lithium monoarsenide [P4/mmm] was studied in PET-MAD-S 1.6 (machine-learned potential), where its Hill shear modulus equals 14.40 GPa, its E_VRH equals 39.74 GPa, its elastic stiffness coefficient c11 equals 109.1 GPa, its elastic stiffness coefficient c12 equals 36.52 GPa, its elastic stiffness coefficient c13 equals 30.02 GPa and its elastic stiffness coefficient c33 equals 87.11 GPa.
When AlN (F-43m) is measured, the highest zone-centre phonon is 646 cm⁻¹ (film, infrared spectroscopic ellipsometry). Within r2SCAN+rVV10, wurtzite AlN [P63mc] (remark: without LO-TO splitting) is found to have an ω_max(Γ) of 747 cm-1.